First-principles data

CaSmCrO4 (space group Cmc21); r2SCAN+U (remark: 4f moments left out); total magnetic moment per atom: 0.00 Bohr magnetons per atom
tetragonal BiOI; vdW-DF-cx; formation enthalpy: -1.04 eV atom⁻¹
MnF4 (space group Cmce); r2SCAN+rVV10; ρ: 3.91 g cm⁻³; E_coh per atom: 3.96 eV atom⁻¹
KLaIrH₅ (space group P4/nmm); r2SCAN; total magnetic moment per atom: 0.00 Bohr magnetons per atom
ZnMn₂FeF₈ (space group Immm); PBE; total magnetic moment per atom: 0.50 Bohr magnetons per atom
Ca₂HfO₄ (space group P2₁/c); an optimally tuned hybrid (PBE-based); tuned short-range Fock exchange fraction α: 27.9 %; quadratic spread of the Wannier function used to tune the functional: 1.14 Å²
Ra₂MgF₆ (space group I4/mmm); an optimally tuned hybrid (PBE-based, with a spin-orbit correction); calculated direct–fundamental bandgap difference (optimally tuned hybrid functional): 0.00 eV
Ba₂Fe(CN)₆ (space group P3̄); r2SCAN+rVV10; formation enthalpy: -0.46 eV atom⁻¹
Al₃VO₆ (space group R3̄); r2SCAN+U (remark: the magnetic order is undecided); total magnetic moment per atom: 0.00 Bohr magnetons per atom
Mn5FeGe2 (space group P-4m2); r2SCAN+rVV10; volume per atom: 12.8 Å3/atom
FeO(OH) (space group P1); r2SCAN; largest site-resolved magnetic moment: 3.85 μB; magnetization: 0.96 T; E(lowest non-FM order) − E(FM): -210 meV per magnetic atom [experiment: FeO(OH) (α (goethite), Pnma): ordered moment 4 μB (for Fe); FeO(OH) (goethite, Pnma): saturation magnetisation 0.0025 T (weak parasitic ferromagnetism, approximate)]
KNi₂AlO₆ (space group Cmcm); r2SCAN+rVV10; bulk modulus B: 78 GPa
Cs2Na(BF4)F2 (space group Amm2); TASK; calculated min. direct gap minus E_g (TASK mGGA): 0.00 eV
Ruddlesden–Popper La₄Co₃O₁₀ (space group I4/mmm); r2SCAN+U; magnetization: 0.28 T; Fermi-level spin polarization magnitude: 100 %; E(lowest non-FM order) − E(FM): 5 meV per magnetic atom
LiMn₂SnS₆ (space group P3̄1m); r2SCAN; formation enthalpy: -0.79 eV atom⁻¹
PbSb2O6-type SrSb2O6 (space group P-31m); r2SCAN+rVV10; formation enthalpy: -2.14 eV atom⁻¹
Lu6Ir2Al (space group Immm); r2SCAN; volume per atom: 23.6 Å3/atom
KInMo₂O₈ (space group R3̄); r2SCAN; ρ: 4.13 g cm⁻³; energy above the lowest-energy combination of other phases: 28 meV atom⁻¹; E_coh per atom: 5.21 eV atom⁻¹
defect stannite HgIn₂Te₄; HSE06; calculated energy gap: 1.18 eV [experiment: band gap 0.9 eV (defect stannite, single crystal, 300 K, direct, E perpendicular to c, electroreflectance)]
TlAlMo2O8 (space group P-3m1); DD-r2SCANH with spin-orbit coupling; calculated energy gap: 6.59 eV
Ba₄Sb₂O₉ (space group P6₃/mmc); r2SCAN; ρ: 5.87 g cm⁻³; energy above the lowest-energy combination of other phases: 16 meV atom⁻¹; E_coh per atom: 5.06 eV atom⁻¹
Fe₅Sb₄ (space group P6₃/mmc); r2SCAN; volume per atom: 17.7 Å3/atom
magnesiochromite (MgCr₂O₄); PBE; volume per atom: 10.5 Å3/atom [experiment: volume 10.32 Å³/atom (293 K, diffraction)]
V₅Fe₈Al₃ (space group Pm3̄m); r2SCAN; volume per atom: 11.7 Å3/atom
FeO₂ (space group C2); r2SCAN+U; volume per atom: 11.6 Å3/atom [experiment: FeO2 (P1): volume 14.21 Å³/atom (diffraction)]
CdVO₃ (space group Pnma); r2SCAN+rVV10 (remark: the magnetic order is undecided); largest site-resolved magnetic moment: 0.71 μB; magnetization: 0.18 T; E(lowest non-FM order) − E(FM): 1 meV per magnetic atom [experiment: net moment 0.2 μB/atom (roughly, at 2 K, by SQUID magnetometry, on a polycrystal)]
MgNi₂MnO₄ (space group P2); r2SCAN+U; largest site-resolved magnetic moment: 4.22 μB; magnetization: 0.30 T; E(lowest non-FM order) − E(FM): -69 meV per magnetic atom
MnI2·2H2O (space group Pmm2); r2SCAN+rVV10; largest site-resolved magnetic moment: 3.95 μB; magnetization: 0.00 T; E(lowest non-FM order) − E(FM): -68 meV per magnetic atom
double perovskite Sr₂CdTeO₆; r2SCAN; total magnetic moment per atom: 0.00 Bohr magnetons per atom
TlRa₂Br₅ (space group I4/mcm); HSE06; calculated energy gap: 4.37 eV
CaEu2H5Br (space group R3m); r2SCAN; largest site-resolved magnetic moment: 6.58 μB; magnetization: 1.16 T; Fermi-level spin polarization magnitude: 100 %; E(lowest non-FM order) − E(FM): 0.0 meV per magnetic atom
LiMn₂Ge (space group F4̄3m); PBE; volume per atom: 12.6 Å3/atom